DFT results

| crystal | symmetry | case | method | remark | WF [eV] | measured |
|---|---|---|---|---|---|---|
| ordered ZrSi₀.₅Ge₀.₅(100) | Pmn2₁ | 3.8-Å-thick slab | DFT-PBEsol | - | 3.94 | - |
| MoSi₂C₃(010) | Imm2 | 14.4-Å-thick slab | DFT-PBEsol | - | 5.22 | - |
| TaNbAsP | Imm2 | (010) surface, 10.3 Å film | DFT-PBE | - | 4.60 | - |
| cobalt platinum nickel silicide (CoPtNi₂Si₄) | P2₁/m | (100) face, 7.7-Å-thick slab | optB86b-vdW | - | 5.22 | - |
| ordered Ta₀.₅Nb₀.₅C(110) | P4/mmm | 6.7-Å-thick slab | r2SCAN+rVV10 | - | 3.49 | - |
| CuClBr | Cm | free-standing 2D crystal, 1L | PBE+D3(BJ) | doubtful | 6.55 | - |
| zirconium nitride (ZrN) | - | thin (101̄0)-oriented layer, ca. 8 Å thick, outermost zirconium exchanged for niobium | rev-vdW-DF2 | - | 3.69 | - |
| MnP-type IrSi | Pnma | (001) surface, 12.5 Å film | DFT-PBE | - | 4.79 | IrSi (Pnma): work function = 5.08 eV (photoemission in UHV) |